crystal; symmetry; system; theory; computed bandgap [eV]; experiment
(110)-oriented tetragonal silicon(IV) sulfide surface; -; 13.6 Å film; HSEsol; 3.41; -
(100)-oriented Ga₃Al₂P₄As surface; Imm2, no. 44; 7.9 Å film; GGA-PBE; 1.34; -
ordered MoS₁.₅Se₀.₅; Pm, no. 6; -; HSE06@PBE; 1.31; MoS1.5Se0.5 (alloy, P63/mmc): optical gap 1.79 eV (1 layer, photoluminescence)
ordered Ge₀.₄Si₀.₆; C2/m, no. 12; -; HSE06@PBE; 1.02; -
tetragonal hafnium dioxide; -; -; r²SCAN; 5.27; HfO2 (phase not stated): band gap 5.8 eV
AlNbN2Br2; Pm; sheet, 1 layer; HSE; 2.09; -
(010)-oriented SnGe₂Te₃ surface; Cm, no. 8; 4.3 Å film; HSE06@PBE; 0.96; -
Sr₃As₄; Fdd2, no. 43; -; HSE06@PBE; 1.16; -
(100)-oriented D023 hafnium trialuminide surface; -; 4.0 Å film; r2SCAN+rVV10; 0.00; bulk HfAl3 (I4/mmm): band gap 0 eV (metallic, no gap)
SrCaSn₂O₆; Fm-3m, no. 225; -; WC; 1.05; -
(11-20)-oriented ordered In₀.₅Ga₀.₅N surface; P3m1, no. 156; 8.4 Å film; GGA-PBEsol; 0.75; In0.5Ga0.5N (alloy, wurtzite, P63mc): band gap 1.75 eV (film, 295 K, optical absorption)
cubic diamond (carbon); -; -; GW (G₀W₀@PBE); 5.44; band gap 5.4 eV (diamond, 300 K)
ZnSiTe3; R3m; sheet, 3 layers; WC; 0.00; -
SnGe₂STe₂; Cm, no. 8; -; r²SCAN; 0.63; -
LiSbO₂; P4mm, no. 99; sheet, 1 layer; HSE06@PBE; 3.19; -
(100)-oriented TiNiAl₂ surface; I4/mmm, no. 139; 6.5 Å film; DFT-LDA; 0.00; -